| crystal | space group | system | method | remark | result | experimental value |
|---|---|---|---|---|---|---|
| ordered Mg$_{0.5}$Zn$_{0.5}$S$_{0.25}$Se$_{0.75}$ | R3m | lattice fixed to that of Cd$_2$Zn$_2$SSe$_3$ | DFT (PBEsol) | - | calculated smallest direct gap 1.400 eV | - |
| K$_2$TeBrCl$_5$ | I4mm | - | GLLB-SC | - | calculated smallest direct gap 3.940 eV | - |
| C$_2$H$_7$N$_3$O$_2$ | P-1 | under 3 GPa pressure | MS1 | - | calculated smallest direct gap 3.961 eV | - |
| ordered WS$_{0.5}$Se$_{1.5}$ | Pmm2 | - | hybrid DFT (HSE06) | - | calculated smallest direct gap 1.465 eV | - |
| silicon(IV) selenide | P-3m1 | -2% [11-20] uniaxial strain | DFT (LDA) | doubtful: the gap is so narrow that the bands may be crossed or inverted | calculated smallest direct gap 1.052 eV | - |
| MgTa2O6 | P42/mnm | +3% uniaxial strain along [110] | DD-RSH-CAM | - | calculated smallest direct gap 5.390 eV | unstrained MgTa2O6 (P42/mnm): band gap = 4.28 eV (absorption edge in optical transmission) |
| Te$_2$Se | R3m | under 1.5 GPa pressure | rev-vdW-DF2 | - | calculated smallest direct gap 0.578 eV | - |
| C$_4$H$_5$NO$_3$ | P2$_1$2$_1$2$_1$ | under 1 GPa pressure | r2SCAN+rVV10 | - | calculated smallest direct gap 4.565 eV | - |
| Ac$_2$HfN$_2$S$_2$ | I4/mmm | -1.5% [001] uniaxial strain | DFT (r2SCAN) | - | calculated smallest direct gap 1.474 eV | - |
| CsCuF$_6$ | R-3 | (10-10) in-plane biaxial strain of +1% | DD-RSH-CAM | - | calculated smallest direct gap 6.208 eV | - |
| LiHg$_2$TlSe$_4$ | I-42m | - | hybrid DFT (HSE06) | - | calculated smallest direct gap 0.863 eV | - |
| CH$_6$N$_3$O$_4$Re | P-1 | - | DD-RSH-CAM+SOC | - | calculated smallest direct gap 6.922 eV; median energy of the optical transitions 12.06 eV | - |
| BaAs2H8 | C2/m | - | vdW-DF-cx | - | calculated smallest direct gap 1.848 eV | - |
| ordered Rb$_{1.5}$KLi$_{0.5}$As | R-3m | - | hybrid DFT (HSE06) | - | calculated smallest direct gap 1.278 eV; shear modulus (Hill average) 7.06 GPa; Young's modulus (Hill average) 18.26 GPa; elastic constant C11 30.39 GPa; elastic constant C12 11.54 GPa; elastic constant C13 3.61 GPa | - |
| ScSb$_3$Se$_4$TeS | Pm | - | HSE06+D3 | - | calculated smallest direct gap 1.036 eV | - |
| Cd$_3$Zn$_3$Se$_5$Te | P3m1 | - | DFT (PBEsol) | - | calculated smallest direct gap 0.361 eV | - |